[PBEsol] cubic Sc3AlN4 (space group Pm-3m, No. 221), neutral interstitial oxygen atom, 32 atoms per supercell: largest atomic shift in the host crystal = 0.528 Å
[LDA] GaCo, (110)-cut slab, approximately 12 Å thick, with Al on the outermost Ga sites: mean density of states in a window of roughly ±0.2 eV centred on EF = 0.609 states/eV per atom
[PET-OMat-S (machine-learned potential)] Ta2W4C3N3 (space group Cm): ΔHf = -0.5 eV atom⁻¹
[r2SCAN] trigonal V2Sn2S6TeSe (space group P3m1, No. 156): calculated bandgap energy = 0.0 eV
[PBE+D3(BJ)] BiSb3Se3Te3 (space group Cm), P substituting for Se (next to 3 Bi and 3 Sb), 1 in 9 (remark: doubtful): total magnetization of the cell = 0.464 μ_B, maximum local spin moment = 0.021 μ_B
[PET-OMat-S (machine-learned potential)] Mo2ZrTiO8 (space group C222): cell volume per atom = 13 A^3/atom
[PBE] LiZrPt6 (space group P4/mmm): mean density of states in a window of roughly ±0.4 eV centred on EF = 0.720 states/eV per atom
[LDA] Al6As4SbP (space group Cm), (010) surface, 6.1 Å film (remark: doubtful: it includes the strain energy of another functional's geometry): E_surf = 1.0 J/m²
[PBE] rhombohedral In2PSb (space group R3m, No. 160), (11-20) slab, 6.7 Å thick layer: electron affinity χ = 4.4 eV
[PW91] trigonal MgNi2O3 (space group P-3m1, No. 164), (10-10) slab, 5.1 Å thick layer (remark: doubtful): workfunction = 4.4 eV
[PBE] rhombohedral GdAgS2 (space group R3m, No. 160), (11-20) slab, 8.8 Å thick layer: maximum local spin moment = 6.784 μ_B
[HSE06@PBE] monoclinic Mg2GeSiN4 (space group Pc, No. 7): calculated maximum gap around the Fermi energy = 4.851 eV, calculated gap between the highest occupied and lowest unoccupied levels = 4.851 eV
[HSE03] ScGeBiTe4, neutral bismuth on the scandium site in a sheet, 28 atoms per supercell: calculated maximum gap around the Fermi energy = 1.322 eV, calculated gap between the highest occupied and lowest unoccupied levels = 1.322 eV
[PET-OMat-S (machine-learned potential)] orthorhombic TaWSi4 (space group Cmmm, No. 65), (100) slab, 9.1 Å thick layer: E_surf = 2.0 J/m²
[r2SCAN] defect pyrochlore AgSbO3: calculated maximum gap around the Fermi energy = 0.849 eV, calculated gap between the highest occupied and lowest unoccupied levels = 0.849 eV [measured: optical gap 2.3 eV (at room temperature, by spectroscopic ellipsometry, on a polished pressed pellet)]
[PBEsol] tetragonal CrCo (space group P4/mmm, No. 123), (110) slab, 3.5 Å thick layer (remark: doubtful): workfunction = 4.7 eV
[PBE] hexagonal Na3Sb, (0001) slab, 4.8 Å thick layer: electron affinity χ = 2.2 eV [measured: Na3Sb (hexagonal, P63/mmc): electron affinity 2.5 eV (n-type photocathode)]
[PW91] CoFe, (010) film, about 10 Å thick ({110} on the underlying cubic axes): net magnetization = 2.2 Bohr magnetons per atom
[PBE] NbWSe4 (space group Pmmn) (remark: doubtful): mean density of states in a window of roughly ±0.4 eV centred on EF = 0.459 states/eV per atom
[HSE06] zinc-blende AlAs (space group F-43m), (110) surface, 12.0 Å film: electron affinity χ = 4.2 eV [measured: AlAs (F-43m): electron affinity 3.5 eV (approximate value)]
[rev-vdW-DF2] r-BN (space group R3m, No. 160), free-standing 2D crystal, 1 monolayer: cleavage energy = 0.4 J/m²
[PBEsol] cubic Sn3Ge4C (space group P-43m, No. 215): cell volume per atom = 24 A^3/atom
[PBE] rhombohedral BaAl2B2O7 (space group R32, No. 155): ΔHf = -2.9 eV atom⁻¹
[MACE-MPA-0 (machine-learned potential)] orthorhombic Fe3PtPdNi (space group Amm2, No. 38), (010) slab, 5.5 Å thick layer: E_surf = 1.9 J/m²
[PBE] hexagonal TlBi2 (space group P6/mmm, No. 191), (11-20) slab, 5.8 Å thick layer: workfunction = 3.7 eV
[r²SCAN+rVV10] monoclinic InS (space group C2/m, No. 12), neutral sulfur on the indium site, +1% biaxial (001) strain, 36-atom supercell, In-rich conditions (remark: doubtful: it includes the strain energy of another functional's geometry): defect formation energy = 4.3 eV
[HSE06@PBE] InGaAlAs3, (010)-cut slab, film thickness ca. 10 Å, Miller indices {100} in the underlying tetragonal lattice, Sb substitution at the outermost As positions: calculated smallest valence-to-conduction band gap at the same k-point = 1.047 eV
[r²SCAN+D4] zinc blende CdO, (110) slab, 7.3 Å thick layer: electron affinity χ = 5.0 eV
[PBE] cubic BaTiO3 (space group Pm-3m, No. 221): highest Γ-point phonon frequency of the simulation cell = 709.0 1/cm
[PBE] monoclinic SnSi2C3 (space group Cm, No. 8), substitutional aluminum impurity at the silicon site (site 1 of 4), sublattice concentration 1/8: cell length a = 17.13 Å, b-axis length = 3.263 Å, c = 5.677 Å, average distance from the impurity site to the 4 nearest atoms = 2.039 Å, per-atom volume change ΔV/V0 = 1.091 %
[PBE+D3(BJ)] monoclinic MgZnBr4 (space group P2/m, No. 10), free-standing 2D crystal, number of layers: 2: cleavage energy = 0.2 J/m²
[HSE06@PBE] rhombohedral Sb2Se2Te (space group R3m, No. 160), free-standing 2D crystal, number of layers: 2: calculated smallest valence-to-conduction band gap at the same k-point = 0.629 eV